First-principles data

| Crystal | Space group | Case | Theory | Remark | Result | lab value |
|---|---|---|---|---|---|---|
| ZrHfSe2Te2 | P3m1 | - | r2SCAN | - | average DOS within approximately ±0.4 eV of the Fermi level 0.131 states/eV per atom | - |
| InTe | P63/mmc | two-dimensional crystal, 3 monolayers | PET-OMat-S+D3(BJ) (machine-learned potential) | - | cleavage energy E_cl 0.31 J/m^2 | - |
| CoMg2O4 | Fd-3m | Li substituting for Mg (LiMg), on 1 of 8 sublattice sites | PBE | doubtful | net spin magnetic moment per cell 0.000 μ_B; highest spin moment of any atom 2.964 μ_B | - |
| Fe6LiSi4 | R-3m | - | LDA | doubtful: it includes the strain energy of another functional's geometry | formation energy from the elements -0.45 eV/atom | - |
| Pt3V | Pm-3m | (111) slab, 6.7 Å thick film | PBEsol | - | surface energy per unit area 2.06 J/m^2 | - |
| Co | - | (111) thin film, ca. 8 Å thick, outermost cobalt exchanged for ruthenium | PBE | - | net magnetization 0.56 μB/atom | - |
| Al4P2AsSb | P-42m | C substituting for P, 1 in 8 | SevenNet-0 (machine-learned potential) | - | substitution energy E_sub 1.99 eV | - |
| Ga4Se3S | - | two-dimensional crystal | WC | doubtful | electron affinity χ 3.96 eV | - |
| InAlLi2Se4 | I-4 | - | PBE | - | average volume per atom 25.5 Å^3/atom | - |
| zinc-blende CdS | F-43m | (110) slab, 12.5 Å thick film | PBEsol | - | mean NN distance 2.485 Å; extent of the slab's atomic coordinates along the surface normal 10.66 Å; closest atom–atom distance 2.453 Å | - |
| HfCeO4 | C2/c | neutral antisite Ce on the Hf sublattice (CeHf), 24-atom simulation cell | HSEsol | doubtful: the step to a band edge, which was taken from another method's bands, may not hold here | calculated largest E_g near the Fermi energy 3.686 eV; calculated energy of the lowest unoccupied state relative to the highest occupied state 3.686 eV | - |
| orthorhombic KCNS | - | (010) slab, 6.6 Å thick film | r2SCAN | - | mean NN distance 1.687 Å; extent of the slab's atomic coordinates along the surface normal 5.569 Å; closest atom–atom distance 1.174 Å | - |
| InSc2N3 | P-3m1 | - | PBE | - | calculated largest E_g near the Fermi energy 0.506 eV; calculated energy of the lowest unoccupied state relative to the highest occupied state 0.506 eV | - |
| Cs3HF2 | Immm | - | r2SCAN | - | average volume per atom 28.5 Å^3/atom | - |
| L12 Au3Ni | Pm-3m | (111) slab, 6.8 Å thick film | PBEsol | doubtful | average DOS within approximately ±0.2 eV of the Fermi level 0.724 states/eV per atom | - |
| BiSnSbS4 | - | As substituting for S (AsS) (next to 3 Sb and 3 Sn) in a sheet, on 1 of 16 sublattice sites | PBE | - | net spin magnetic moment per cell 1 μ_B; highest spin moment of any atom 0.084 μ_B | - |
| GaInSb2 | P3m1 | - | PET-OMAD-S (machine-learned potential) | - | compression modulus 44 GPa | - |
| rutile IrO2 | - | Al substituting for Ir (AlIr), on 1 of 8 sublattice sites | r2SCAN | - | average DOS within approximately ±0.4 eV of the Fermi level 0.445 states/eV per atom | - |
| Nb2HfCN2 | P-3m1 | Zr substituting for Nb (ZrNb), 25% Zr-doped | PBEsol | - | average DOS within approximately ±0.4 eV of the Fermi level 0.325 states/eV per atom | - |
| WC-type NbN | P-6m2 | C substituting for N (CN), 3.7% C doping, -0.5% biaxial strain in the (0001) plane | PBE | - | cell length a 2.945 Å; c-axis length 2.887 Å; average of the 6 shortest interatomic distances from the doping site 2.229 Å; change in cell volume per atom -0.024 % | - |
| γ-InSe | R3m | sheet, 1 layer | PBE+D3(BJ) | - | electron affinity χ 4.37 eV | InSe (layered, R3m): electron affinity 4.45 eV (few layers) |
| CdPbSSe | P3m1 | (11-20) slab, 6.1 Å thick film | PBE | - | ionization potential 4.90 eV | - |
| 1T-HfS2 | - | two-dimensional crystal, 1 layer thick | PBE0@PBE | - | electron affinity χ 4.38 eV | - |
| SnSTe | - | two-dimensional crystal | PBEsol | - | average DOS within approximately ±0.4 eV of the Fermi level 0.249 states/eV per atom | - |